DFT results

Q: What does r2SCAN give for Ga2 W3 (space group P4/mbm)?
A: The D_calc is 15.22 g/cc, the atomization energy per atom is 5.60 eV atom⁻¹ and the electronic DOS g(E_F) is 0.524 per eV per atom.

Q: What does r2SCAN+DMFT at 600 K give for Hg2 Ni1 O6 Te1 (space group R-3) (double counting: following, kelvin: 600)?
A: The share of the density of states projected onto magnetic ions at the poorer gap edge in dynamical mean-field theory (0 if there is no gap or a wide band sets it) is 0.00 %.

Task: estimate the HSE06 result for O3 Pb1 Zr1 (space group Amm2).
Answer: calculated minimum vertical gap between the valence and conduction bands 3.98 eV

Q: What does r2SCAN give for ThCr2Si2-type SrCo₂Si₂ (space group I4/mmm)?
A: The total magnetic moment per atom is 0.0 μB/atom.

Task: estimate the HSE06 result for Al1 Cd1 Sb1 Se1 (space group R3m).
Answer: calculated minimum vertical gap between the valence and conduction bands 1.27 eV

Task: estimate the RPBE result for a (114)-oriented surface of Co4 Fe3 Si1 (space group I4/mmm) (remark: on (114), next to Co and Fe).
Answer: final-state energy E_FS for H₂O dissociation (adjacent fragments, RPBE) -0.63 eV

Q: What does r2SCAN+rVV10 give for Ba2 Bi1 Nb1 O6 (space group R-3)?
A: The volume per atom is 16 Å³/atom.

Task: estimate the r2SCAN+rVV10 result for a (100)-oriented surface of Ga3 Lu1 N20 O56 (space group I-4).
Answer: surface energy σ 0.2 J/m2

Q: What does HSE06 give for Al4 Cd1 S1 Sb4 (space group I-4)?
A: The calculated band gap is 1.7 eV.

Task: estimate the r2SCAN result for Er1 Mn1 Ni4 (space group F-43m).
Answer: E_form -0.4 eV atom⁻¹

Task: estimate the r2SCAN result for Ag2 Mn1 Sn1 Te4 (space group I-42m).
Answer: total magnetic moment per atom 0.0 μB/atom

Task: estimate the DD-RSH-CAM with spin-orbit coupling result for P1 S1 Y1 (space group Pnma).
Answer: calculated energy by which the lowest direct gap exceeds the band gap with the DD-RSH-CAM functional 0.02 eV

Experiment gives Ca1 Pb1 Sr1 (Pnma) a volume of 35.84 Å³/atom (diffraction).
Q: What does optB86b-vdW give for Ca1 Pb1 Sr1 (space group Pnma)?
A: The volume per atom is 35 Å³/atom.

Task: estimate the r2SCAN result for O5 Y2 Zr1 (space group Pnma).
Answer: D_calc 5.08 g/cc, energy relative to competing phases 77 meV/atom and atomization energy per atom 7.29 eV atom⁻¹

Q: What does r2SCAN+rVV10 give for a H interstitial (Hᵢ) in Cd1 Hg2 Se3 (space group Cc)?
A: The binding energy of a single interstitial H atom is -0.91 eV, the volume change on inserting one H atom is 21.5 Å³ and the change in the cell's net magnetic moment due to a single hydrogen interstitial is 0.00 μ_B.

Q: What does the study of a molecule's splitting in DFT (r2SCAN, on a path from the gas that only a learned potential relaxed) give for a (111)-oriented surface of L12 CoPt₃ (remark: on (111))?
A: The r²SCAN barrier height E_b for dissociative chemisorption of gaseous H₂S is 0.00 eV.

Task: estimate the r2SCAN result for Au1 Ca2 Zn1 (space group Amm2).
Answer: volume per atom 26 Å³/atom

Q: What does r2SCAN give for Hf6In2N (space group Fm-3m)?
A: The shear modulus is 46 GPa and the elastic modulus is 123 GPa.

Q: What does r2SCAN give for La1 Mn4 Si4 Y1 (space group P4/mmm)?
A: The D_calc is 5.26 g/cc, the energy relative to competing phases is 4 meV/atom, the atomization energy per atom is 4.59 eV atom⁻¹ and the electronic DOS g(E_F) is 0.53 per eV per atom.

Task: estimate the r2SCAN result for In2 Nb5 (space group C2/m).
Answer: shear modulus 55 GPa and elastic modulus 147 GPa

Task: estimate the r2SCAN+U result for Pb5Zr2Ti3O15 (space group Pmm2).
Answer: volume per atom 14 Å³/atom

Task: estimate the HSE06 result for Ca3 In2 O6 (space group Pmc2₁).
Answer: calculated minimum vertical gap between the valence and conduction bands 3.81 eV

Q: What does r2SCAN give for a (010)-oriented surface of Ta3 W13 (space group Amm2)?
A: The surface energy σ is 3.4 J/m2.

Q: What does r2SCAN give for B1 Rh3 Zr1 (space group Pm-3m)?
A: The E_form is -0.8 eV atom⁻¹.

Task: estimate the r2SCAN result for Hf11N12 (space group P-1).
Answer: volume per atom 12 Å³/atom

Q: What does r2SCAN give for Al1 Fe5 Si4 (space group P4/mmm)?
A: The particle elongation (Gibbs–Wulff construction) is 1, the equilibrium morphology flatness is 1, the weighted surface energy γ̄ (Wulff shape) is 2.327 J/m2, the formation energy of a 5 nm nanoparticle is -0.085 eV atom⁻¹ and the sphericity Ψ of the equilibrium particle shape is 0.91.

Task: estimate the r2SCAN+rVV10, against HSE06's band edges result for Co on Al's site in GaAl3Sb4 (space group P-43m).
Answer: acceptor transition level relative to the valence band maximum 0.06 eV and ionisation energy of the defect's deepest level with respect to the closer band edge 0.06 eV

Q: What does r2SCAN+rVV10 give for As1 In1 Te1 Zn1 (space group R3m)?
A: The total magnetic moment per atom is 0.0 μB/atom.

Q: What does the study of doping limits (r2SCAN, against HSE06's band edges) give for Ag2 Ge1 Mg1 Te4 (space group I-4)?
A: The E_F − E_V at the p-type doping limit is 0.10 eV and the n-type doping limit (E_CBM − E_F) is 0.437 eV.

As measured, Ag0.5In0.5ZnS2 (alloy) has an optical gap of 1.95 eV (solid solution of ZnS and AgInS2).
Q: What does G0W0 with spin-orbit coupling give for Ag1 In1 S4 Zn2 (space group I-4)?
A: The calculated band gap is 2.2 eV.

Task: estimate the r2SCAN result for Ag2 Cu7 (space group I4/mmm).
Answer: D_calc 9.54 g/cc, energy relative to competing phases 55 meV/atom, atomization energy per atom 3.61 eV atom⁻¹ and electronic DOS g(E_F) 0.28 per eV per atom

Task: estimate the r2SCAN+rVV10 result for K1 P1 Ru1 (space group P4/nmm).
Answer: weighted surface energy γ̄ (Wulff shape) 0.24 J/m2, surface area fraction of the dominant form on the equilibrium crystal shape 86 %, equilibrium morphology flatness 11.39, particle elongation (Gibbs–Wulff construction) 1 and sphericity Ψ of the equilibrium particle shape 0.41